Computed values

At the DFT (PBEsol) level, tetragonal TaNbSe8 (space group P422) shows an average DOS within approximately ±0.4 eV of the Fermi level of 0.269 states/eV per atom.

At the DFT (PBE) level, the Co_{Si} defect in orthorhombic SiGe (space group Pmma) (in-plane biaxial strain of -1.2%, (100) orientation (pseudocubic {110}), 1-in-16 substitution) (remark: doubtful) shows a total spin magnetic moment of the cell of 0.487 μ_B and a largest atomic spin magnetic moment of 0.209 μ_B.

According to LAK, a sheet of graphite (C) (space group P63/mmc) (4 layers) (remark: doubtful) has an electron work function of 4.31 eV. In experiments on C (P63/mmc), the work function is 4.8 eV (film, 7 layers, Kelvin probe force microscopy in ultra-high vacuum).

At the DFT (PBE) level, the Zn_{In} defect in tetragonal InBi (space group P4/nmm) (substituted fraction x = 1/16) shows a lattice constant a of 4.935 Å, a cell length c of 5.072 Å, an average distance from the dopant site to its 8 nearest neighbors of 3.243 Å and a ΔV/V (per-atom volumes) of -1.030 %.

According to PBE0@PBE, a sheet of Hf3Se4STe has an E_vac − E_CBM of 4.21 eV.

At the DFT (PBEsol) level, the (11-20) rhombohedral AgInSTe surface (space group R3m) (t_film = 5.9 Å) shows a surface energy of 0.54 J m-2.

At the r2SCAN+D3(BJ) level, a sheet of monoclinic TiPtSe3Te (space group Pm) (1L) shows a cleavage energy of 0.44 J m-2.

According to DFT (PBEsol), tetragonal HfTiO4 (space group I41/a) has a formation energy per atom of -3.40 eV per atom. As measured, HfTiO4 (orthorhombic alpha-PbO2 type, disordered, Pbcn) has a formation enthalpy of -2034 kJ/mol, or -3.513 eV/atom (powder, 298 K, oxide-melt solution calorimetry with tabulated oxide enthalpies).

At the DFT (PBEsol) level, the (101) tetragonal Ca3Cu2O4Cl2 surface (space group I4/mmm) (t_film = 7.6 Å) (remark: doubtful: it includes the strain energy of another functional's geometry) shows a surface energy of 1.08 J m-2.

At the DFT (PBEsol) level, the Pb_{In} defect (site 5 of 5) in rhombohedral In5As3Sb2 (space group R3m) (20% Pb doping) shows a lattice constant a of 4.520 Å, a cell length c of 54.37 Å, an average distance from the dopant site to its 4 nearest neighbors of 2.760 Å and a ΔV/V (per-atom volumes) of 4.198 %.

At the DFT (PBEsol) level, the (001) Zintl phase NaTl surface (t_film = 7.5 Å) shows a surface energy of 0.43 J m-2.

At the HSE06 hybrid DFT level, the F_{O} defect in fluorite ThO2 (substituted fraction x = 1/16) shows a computed width of the largest electronic gap close to E_F of 5.556 eV, a computed HOMO-LUMO energy gap ΔE_HL of 0.000 eV, a total spin magnetic moment of the cell of 1 μ_B and a largest atomic spin magnetic moment of 0.032 μ_B. When undoped ThO2 (fluorite (cubic), Fm-3m) is measured, the band gap is 5.4 eV (single crystal, spectroscopic ellipsometry).

According to WC, the (11-20) rhombohedral HfSiC2 surface (space group R3m) (t_film = 6.6 Å) has a computed bandgap of 0.76 eV.

According to DFT (PBE), the Sn_{Hf}[0] defect in Hf2CSn MAX phase (space group P63/mmc) (32-site supercell, all Δμ = 0 relative to the elemental phases) (remark: doubtful: it includes the strain energy of another functional's geometry) has an energy of formation of 4.72 eV.

According to DFT (PBE), the N_{S} defect (next to 3 Cd and 1 Zn) in trigonal CdZnS2 (space group P3m1) (12.5% N doping) (remark: doubtful) has a computed width of the largest electronic gap close to E_F of 1.127 eV.

At the MACE-MPA-0 (machine-learned potential) level, the (001) surface of IrGe (space group Pnma) (9.4 Å film) shows a surface energy of 1.33 J m-2.

At the DFT (PBE) level, triclinic In3AlGa2P5As (space group P1) shows a hole eff. mass (directional harmonic avg.) of 0.158 m₀ and an E_mix (ref. In3Ga3P5As and In3Al3P5As, both Cm) of 0.766 meV per atom.

At the DFT-LDA level, the Pb_{Al} defect in trigonal ScAlSe3 (space group P3m1) (substituted fraction x = 1/7) (remark: doubtful: it includes the strain energy of another functional's geometry) shows an energy of substitution of 2.20 eV.

At the PBE+D3(BJ) level, NbSe2 (space group P63/mmc) shows a formation energy per atom of -0.86 eV per atom.

According to DFT (PBEsol), the (110) tetragonal Hf2TiC3 surface (space group I4/mmm) (t_film = 9.0 Å) has an average DOS within approximately ±0.2 eV of the Fermi level of 0.172 states/eV per atom.

At the SevenNet-0 (machine-learned potential) level, VW2Si6 (space group Fmmm) shows a Hill shear modulus of 72.48 GPa and a Hill-averaged Young's modulus of 195.8 GPa.

At the DFT (PBEsol) level, a (110) film of AgCl (about 10 Å thick, with copper in place of the outermost silver) shows an E_vac − E_CBM of 5.32 eV.

At the PET-OMat-S (machine-learned potential) level, the (100) surface of CoNi2Si6 (space group I4/mmm) (3.8 Å film) shows a surface energy of 1.35 J m-2.

At the rVV10 level, vanadium incorporated on the Zr sublattice in monoclinic ZrS3 (space group P21/m) (+2% equibiaxial strain parallel to (001), V doping level 25%) shows a total spin magnetic moment of the cell of 1 μ_B and a largest atomic spin magnetic moment of 1.062 μ_B.

At the DFT (PBEsol) level, tetragonal NiAg3 (space group P4/mmm) shows an average v_F of 5.421 10⁵ m/s.

According to WC, the (11-20) surface of AlInO3 (space group R3c) (7.7 Å film) has a VBM depth below vacuum of 6.55 eV.

According to DFT-LDA, the (110) surface of chalcopyrite AgGaS2 (space group I-42d) (6.0 Å film) has an E_vac − E_CBM of 4.56 eV.

At the PET-OMat-S (machine-learned potential) level, monoclinic Be2CdZnTeSe3 (space group Cm) shows a bulk elastic modulus of 56 GPa.

According to MACE-MPA-0 (machine-learned potential), monoclinic Mg8S3O5 (space group C2) has a maximum zone-centre phonon frequency ω_max of the modelled cell of 460.1 cm⁻¹ and an E_mix (ref. MgO and MgS, both P42/mnm) of 160.0 meV per atom.

According to MACE-MPA-0 (machine-learned potential), the (010) monoclinic BaAu2PbO4 surface (space group C2/m) (t_film = 5.7 Å) has a surface energy of 0.38 J m-2.

According to revPBE, the (0001) 4H-Ge surface (space group P63/mmc) (d_slab = 13.4 Å, hydrogen termination) has a VBM depth below vacuum of 4.31 eV.

At the DFT (PBE) level, the (11-20) trigonal Ga2AlSb3 surface (space group P3m1) (t_film = 4.4 Å) shows an E_vac − E_CBM of 3.83 eV.